crystal; symmetry; case; method; remark; result; observed
orthorhombic Ru2AuAl3; Cmmm; -; PET-OMAD-S (machine-learned potential); without LO-TO splitting; top optical phonon 348 cm⁻¹; -
tetragonal CaMg3Rh4N4; I4/mmm; -; GGA-PBEsol; -; "longitudinal speed of sound in a polycrystal 6.131 km/s; transverse speed of sound in a polycrystal 3.309 km/s; elastic Debye temperature 467.1 K"; -
La2MnO2; I4/mmm; -; GGA-PBEsol; not the ground state; "density 5.547 g/cm³; mean distance to the nearest neighbour 2.603 Å; lattice constant a 4.101 Å; lattice constant c 12.99 Å; mean distance from the Mn site to its 22 nearest neighbours 3.840 Å"; -
Sn2SSeTe2; R3m; -; rVV10; -; "density 5.756 g/cm³; mean distance to the nearest neighbour 2.939 Å; lattice constant a 4.083 Å; lattice constant c 36.18 Å; mean distance from the Sn site to its first shell of neighbours 2.927 Å"; -
La2Co2SnSi; P4mm; -; N12; -; net moment 0.15 μB per atom; -
tetragonal MgCdSe2; I-42d; -; MACE-MPA-0 (machine-learned potential); -; energy of formation -0.94 eV per atom; -
rhombohedral Cs2K2ZnP2; R-3m; +0.75% biaxial strain in the (11-20) plane; r²SCAN; without LO-TO splitting; top optical phonon 409 cm⁻¹; -
rhombohedral Ga7P2As3Sb2; R3m; -; r²SCAN; -; "lowest optical phonon at the zone centre (negative if imaginary) 33.38 cm⁻¹; mean lattice thermal conductivity at 300 K 19.70 W/(m K); lattice thermal conductivity across the c axis at 300 K 22.98 W/(m K); mean lattice thermal conductivity at 300 K with a single isotope of each element 20.12 W/(m K)"; -
BaSnTe2; R-3m; -; GGA-PBEsol; -; energy of formation -0.97 eV per atom; -
RhPdZnAl; P4mm; on the lattice of RhPdZnGa; BEEF-vdW; -; "resistivity times mean free path, ρλ (in the basal plane) 12.13 10⁻¹⁶ Ω m²; resistivity times mean free path, ρλ (along c) 20.67 10⁻¹⁶ Ω m²"; -
rhombohedral Mg3Zr2; R-3m; +2% biaxial strain in the (0001) plane; OFR2; -; calculated band gap 0.00 eV; -
CaV2O6; C2/m; -; GGA-PBEsol; -; "lattice constant a 10.32 Å; lattice constant b 3.621 Å; lattice constant c 7.171 Å; density 3.021 g/cm³; mean distance to the nearest neighbour 1.777 Å; β of the conventional cell 102.5 °"; a = 10.049, b = 3.671, c = 7.033 Å (powder XRD, on the paper's own axes)
Ba2Mg2Bi2O; P63/mmc; -; GGA-PBEsol; -; mean electron mass 0.25 electron masses; -
monoclinic Mg3CuS3Se; Cm; -; r²SCAN; without LO-TO splitting; top optical phonon 364 cm⁻¹; -
tetragonal ZnTiN2; I-42d; -; GGA-PBEsol; -; "hole mass (harmonic mean over directions) 0.928 m_e; shear modulus (Hill average) 58.12 GPa; Young's modulus (Hill average) 156.6 GPa; elastic constant C11 218.5 GPa; elastic constant C12 139.7 GPa"; -
tetragonal Zr2Zn; I4/mmm; -; GGA-PBEsol; -; volume 19.7 Å³ per atom; -